{"formula": "AlAsO4", "sg": "I41md", "xc": "DFT-HSE06", "calculated minimum direct energy gap [eV]": 2.94}
{"formula": "anticotunnite Rb₂S", "xc": "DFT-HSE06", "calculated minimum direct energy gap [eV]": 3.12}
{"formula": "TaOI2", "sg": "C2/m", "xc": "HSE06+D3", "calculated minimum direct energy gap [eV]": 1.87, "theoretical density [g/cm^3]": 7.32, "formation energy with respect to competing phases [meV per atom]": -20}
{"formula": "Y₂CuO₂Br₃", "sg": "No. 6", "xc": "r2SCAN+rVV10", "calculated minimum direct energy gap [eV]": 0.84}
{"formula": "CsCu₂Cl₃", "sg": "No. 63", "xc": "DFT-HSE06", "calculated minimum direct energy gap [eV]": 3.70, "measured": "CsCu2Cl3 (Cmcm): optical gap 4.33 eV (film, 90 K, optical absorption)"}
{"formula": "BeTe", "sg": "No. 186", "xc": "DFT-HSE06", "calculated minimum direct energy gap [eV]": 3.72, "measured": "BeTe (F-43m): smallest direct gap 4.1 eV (298 K)"}
{"formula": "ZnSiF₆", "sg": "No. 148", "xc": "HSE06+D3", "calculated minimum direct energy gap [eV]": 8.75, "theoretical density [g/cm^3]": 3.87, "formation energy with respect to competing phases [meV per atom]": -30}
{"formula": "WSeBr", "sg": "No. 2", "xc": "DFT-HSE06", "calculated minimum direct energy gap [eV]": 0.95}
{"formula": "TlNO2", "sg": "Amm2", "xc": "DFT-HSE06", "calculated minimum direct energy gap [eV]": 3.18}
{"formula": "PbO₂", "sg": "No. 164", "xc": "DFT-r2SCAN", "calculated minimum direct energy gap [eV]": 0.95}
{"formula": "K₂MgBr₄", "sg": "No. 139", "xc": "DFT-HSE06", "calculated minimum direct energy gap [eV]": 5.22}
{"formula": "YZnAsO", "sg": "No. 129", "xc": "DFT-r2SCAN", "calculated minimum direct energy gap [eV]": 1.61, "measured": "band gap 1.9 eV (optical)"}